YbRh3B2 (P6/mmm, no. 191) was studied in MACE-MPA-0 (machine-learned potential), where its atomic volume equals 13.2 A^3/atom.
NiAg5In4 (C2/m) (+2.4% biaxial strain in the (001) plane) was studied in PET-OMat-S (machine-learned potential), where its atomic volume equals 21.8 A^3/atom.
SrMgPt4Sn2 (R-3m) (+0.5% uniaxial strain along [0001]) was studied in r2SCAN, where its atomic volume equals 20.3 A^3/atom.
Within r2SCAN+D3(BJ), TiZr3SSe7 (P3m1) (+3.6% biaxial strain in the (0001) plane) is found to have an atomic volume of 25.6 A^3/atom.
Hf2Zr6ON (Fm-3m, no. 225) (uniaxial strain ∥ [110]: -1%) was studied in SevenNet-0 (machine-learned potential), where its atomic volume equals 18.8 A^3/atom.
As measured, SiC (P3m1) at ambient pressure has a volume of 10.35 Å³/atom (diffraction). 21R-silicon carbide (pressure: 4 GPa) was studied in PET-MAD-S 1.6 (machine-learned potential), where its atomic volume equals 10.2 A^3/atom.
As measured, TiS2 (P-3m1) has a volume of 18.96 Å³/atom (diffraction). 1T-titanium disulfide was studied in GFN1-xTB (tight binding) (remark: doubtful: it relaxed to a cell whose proportions differ from the given one's by over 8%), where its atomic volume equals 17.3 A^3/atom.
Within MS-PBEl, Zr3Rh2Pt (P4/mmm) is found to have an atomic volume of 17.9 A^3/atom.
BiBr2I (P6_3/mmc, no. 194) was studied in r2SCAN, where its atomic volume equals 34.7 A^3/atom.
Sc3HfAg4 (I4/mmm) (I4/mmm order with 42% unlike pairs) was studied in PET-OMat-S (machine-learned potential), where its atomic volume equals 20.2 A^3/atom.
Within PET-OMAD-S (machine-learned potential), La3Ru2Ge3 (C2/m) (+2% biaxial strain in the (010) plane) is found to have an atomic volume of 23.2 A^3/atom.
Experiment gives Fe2O3 (R-3c) a volume of 10.06 Å³/atom (diffraction). Within r2SCAN, alpha-ferric oxide (R-3c, no. 167) is found to have an atomic volume of 10.3 A^3/atom.